Calculated properties

Q: What does SevenNet-l3i5 (machine-learned potential) give for Fe3Ga (#221) (on the lattice of Fe3Si) (remark: without LO-TO splitting)?
A: The top zone-centre optical mode is 280 1/cm.

Task: estimate the PET-OMat-S (machine-learned potential) result for rock-salt TiN (Fm-3m) (at 12 GPa) (remark: without LO-TO splitting).
Answer: top zone-centre optical mode 534 1/cm

Task: estimate the PBEsol result for Pb3HgTe4 (#160) (remark: without LO-TO splitting).
Answer: top zone-centre optical mode 146 1/cm

Task: estimate the SevenNet-0 (machine-learned potential) result for Au2AgSn2 (#141) (remark: without LO-TO splitting).
Answer: top zone-centre optical mode 143 1/cm

Q: What does PET-OMAD-S (machine-learned potential) give for MoO3 (#221) (on the lattice of ReO3) (remark: without LO-TO splitting)?
A: The top zone-centre optical mode is 592 1/cm.
When unstrained MoO3 (Pnma) is measured, the highest zone-centre phonon is 996 cm⁻¹ (298 K, b_u Mo-O1 stretch, infrared spectroscopy).

Task: estimate the PET-OMat-S (machine-learned potential) result for Ru2Ni2Cu3Al7 (P4mm) (remark: without LO-TO splitting).
Answer: top zone-centre optical mode 396 1/cm

Q: What does PBEsol give for Y2TaNbO8 (C2) (+1.5% uniaxial strain along [001], other dimensions held) (remark: without LO-TO splitting)?
A: The top zone-centre optical mode is 793 1/cm.

Task: estimate the LDA result for Hg3S2Se (#119) (remark: without LO-TO splitting).
Answer: top zone-centre optical mode 267 1/cm

Q: What does PET-OMat-S (machine-learned potential) give for hexagonal WSi2 (-1.2% biaxial strain in the (0001) plane) (remark: without LO-TO splitting)?
A: The top zone-centre optical mode is 416 1/cm.
Measurements on WSi2 (I4/mmm) find a highest zone-centre phonon of 450 cm⁻¹ (film, Raman scattering).

Task: estimate the SevenNet-0 (machine-learned potential) result for ScYN2 (#156) (remark: without LO-TO splitting).
Answer: top zone-centre optical mode 496 1/cm

Q: What does rigid-ion Morse (force field) give for antiferrodistortive SrTiO3 (-3% biaxial strain in the (001) plane, other dimensions held) (remark: doubtful; without LO-TO splitting)?
A: The top zone-centre optical mode is 776 1/cm.
In experiments on unstrained SrTiO3 (cubic perovskite, Pm-3m), the highest zone-centre phonon is 544 cm⁻¹ (single crystal, 300 K, infrared ellipsometry).

Q: What does MACE-MPA-0 (machine-learned potential) give for Ba2SrTi3O9 (#25) (+1% uniaxial strain along [010]) (remark: without LO-TO splitting)?
A: The top zone-centre optical mode is 726 1/cm.

Task: estimate the GFN1-xTB (tight binding) result for Ge3C5 (P-43m) (remark: without LO-TO splitting).
Answer: top zone-centre optical mode 825 1/cm

Task: estimate the PET-MAD-S 1.6 (machine-learned potential) result for TiSn3O8 (#71) (-4.5% uniaxial strain along [100]) (remark: without LO-TO splitting).
Answer: top zone-centre optical mode 783 1/cm

Q: What does Stillinger-Weber (force field) give for ordered Hg0.5Zn0.5S0.5Se0.5 (#160) (-2.4% uniaxial strain along [0001]) (remark: without LO-TO splitting)?
A: The top zone-centre optical mode is 427 1/cm.

Task: estimate the PBE result for AlN (Fm-3m) (remark: without LO-TO splitting).
Answer: top zone-centre optical mode 442 1/cm
In experiments on AlN (F-43m), the highest zone-centre phonon is 646 cm⁻¹ (film, infrared spectroscopic ellipsometry).